Computed values

Task: estimate the r²SCAN result for Si5C3 in I-42m (+1.5% uniaxial strain parallel to [001]).
Answer: calculated energy gap 0.49 eV

Task: estimate the GGA-PBEsol result for Zn2CdSTe2 in C222.
Answer: softest optical mode frequency at q = 0 (negative if unstable) 17.60 cm⁻¹

Task: estimate the Stillinger-Weber (force field) result for Zn3CdS3Se in P3m1.
Answer: G_VRH 36.05 GPa, Hill-averaged Young's modulus 93.89 GPa, single-crystal elastic constant C11 126.7 GPa, single-crystal elastic constant C12 54.30 GPa, single-crystal elastic constant C13 52.78 GPa and single-crystal elastic constant C33 139.8 GPa

Q: What does r²SCAN give for Pb5Sn3O12 in P1 ((001) biaxial strain, ε = -0.5%)?
A: The unit-cell parameter a is 5.517 Å, the b is 7.494 Å, the unit cell dimension c is 7.775 Å, the density is 8.889 g/cc, the mean nearest-neighbor separation is 2.118 Å and the minimum first-shell distance around O is 2.006 Å.

Task: estimate the r2SCAN+rVV10 result for TlYSSe in P-6m2.
Answer: formation energy from the elements -1.70 eV per atom

Q: What does rVV10 give for La2S2BrI in Pmm2 (remark: doubtful: it relaxed to a cell whose proportions differ from the given one's by over 8%)?
A: The hole conductivity effective mass (directional harmonic mean) is 1.156 m₀.

Task: estimate the PET-OMat-S (machine-learned potential) result for BiGaS2 in P2/c.
Answer: softest optical mode frequency at q = 0 (negative if unstable) 33.48 cm⁻¹

Q: What does HSE give for L10 IrV ((100) biaxial strain, ε = -0.5%)?
A: The volume is 13.4 Å³/atom.
As measured, unstrained IrV (P4/mmm) has a volume of 13.79 Å³/atom (diffraction).

Q: What does PET-OMat-S (machine-learned potential) give for AlGaCuAu in Cmme?
A: The volume is 16.2 Å³/atom.

Task: estimate the MACE-MPA-0 (machine-learned potential) result for GaNiTa in I4mm.
Answer: G_VRH 79.07 GPa, Hill-averaged Young's modulus 208.0 GPa, single-crystal elastic constant C11 262.5 GPa, single-crystal elastic constant C12 147.8 GPa, single-crystal elastic constant C13 147.8 GPa and single-crystal elastic constant C33 276.9 GPa

Task: estimate the DFT-LDA result for ScAs3Se6 in R3m.
Answer: volume 22.0 Å³/atom

Task: estimate the GGA-PBEsol result for Al2PtNi in P4/mmm (+0.8% uniaxial strain parallel to [001]).
Answer: near-Fermi-level density of states (DOS, window half-width ≈ 0.2 eV) 0.424 states/eV per atom and average electron speed at the Fermi level 6.444 10⁵ m/s

Q: What does HSE give for BSi2As in I-42d ((001) biaxial strain, ε = +0.75%)?
A: The calculated Eg (direct) is 0.617 eV, the strain energy Es is 1.338 meV/atom and the average in-plane stress (tensile positive) is 1.751 GPa.

Task: estimate the HSE result for Cs2CdSeS in Ima2.
Answer: maximum zone-centre vibrational frequency of the computational cell 244.5 cm⁻¹ and energy relative to the composition-weighted average of Cs2CdS2 and Cs2CdSe2 in their Ibam forms 3.011 meV/atom

Task: estimate the r²SCAN result for In2PAs in P3m1 ((0001) plane strained biaxially by +2.4%, remaining dimensions unchanged).
Answer: calculated energy gap 0.30 eV

Task: estimate the HSE result for CuAg4 in Fmmm.
Answer: near-Fermi-level density of states (DOS, window half-width ≈ 0.4 eV) 0.228 states/eV per atom